Computed values

InIrS in P21/c was studied in r²SCAN, where its calculated band gap Eg equals 0.12 eV. PH2I2 in C2 was studied in HSE06, where its calculated band gap Eg equals 2.49 eV. Zr8H9 in R32 was studied in r²SCAN, where its calculated band gap Eg equals 0.00 eV. ScFe2Co3 in R3m was studied in r²SCAN, where its calculated band gap Eg equals 0.00 eV. Hf5Ir3B in P63/mcm was studied in r²SCAN, where its calculated band gap Eg equals 0.00 eV. Within DD-r2SCANH with spin-orbit coupling, RbIO3 in R3m is found to have a calculated band gap Eg of 4.72 eV. When RbIO3 (R3m) is measured, the optical gap is 4.0 eV (at an unstated temperature). MnSbO3F in Cc was studied in r2SCAN+U, where its calculated band gap Eg equals 0.00 eV. K4Zr3Sn2S10 in C2 was studied in HSE06, where its calculated band gap Eg equals 1.26 eV. Tl3PaTe4 in I-43m was studied in HSE06, where its calculated band gap Eg equals 0.71 eV. Within HSE06, ZrGe2O6 in C2/m is found to have a calculated band gap Eg of 5.63 eV. Within r2SCAN+U, LiNi2SbO6 in R3 is found to have a calculated band gap Eg of 1.76 eV. KHf2O3N in Cmcm was studied in GGA-PBE, where its calculated band gap Eg equals 2.23 eV. Cs4PdSn4 in P3 was studied in r²SCAN, where its calculated band gap Eg equals 0.22 eV. Within HSE06, BaLu2ZnO5 in Pnma is found to have a calculated band gap Eg of 4.65 eV. Within r2SCAN+rVV10, ordered HfBr1.5Cl1.5 in Pmmn is found to have a calculated band gap Eg of 0.20 eV. DyCu4Pb in F-43m was studied in r²SCAN (remark: 4f levels left out), where its calculated band gap Eg equals 0.00 eV. Co3PtN in P3m1 was studied in r²SCAN, where its calculated band gap Eg equals 0.00 eV. Gd3PbN in Pm-3m was studied in r²SCAN, where its calculated band gap Eg equals 0.00 eV. Within HSE06, ThSnI6 in P-31c is found to have a calculated band gap Eg of 3.32 eV. fergusonite LuNbO4 was studied in HSE06, where its calculated band gap Eg equals 5.21 eV. Within r²SCAN, LiCaIr in F-43m is found to have a calculated band gap Eg of 0.32 eV. Within HSE06, LiLuO2 in I41/amd is found to have a calculated band gap Eg of 5.75 eV. Li4VO2F3 in P63/mmc was studied in r2SCAN+rVV10, where its calculated band gap Eg equals 1.05 eV. Within r²SCAN, CsAgF4 in I4/mcm is found to have a calculated band gap Eg of 2.44 eV. Within r2SCAN+rVV10, PaOBrF2 in Pnma is found to have a calculated band gap Eg of 2.19 eV. Within HSE06, Li2BaTiO4 in I-42m is found to have a calculated band gap Eg of 6.08 eV. Ca6Sn2Ge in P-62m was studied in HSE06, where its calculated band gap Eg equals 0.19 eV. Within r2SCAN+U+rVV10, Na7V2O2Cl9 in Immm is found to have a calculated band gap Eg of 1.20 eV. Ta2NbCl7 in I4/mmm was studied in HSE06, where its calculated band gap Eg equals 1.21 eV. LiRuF4 in I41md was studied in HSE06, where its calculated band gap Eg equals 2.66 eV. Within HSE06, K2AgAuF8 in Fmmm is found to have a calculated band gap Eg of 3.37 eV. Ba2SnB2S6 in P-3 was studied in HSE06, where its calculated band gap Eg equals 1.05 eV.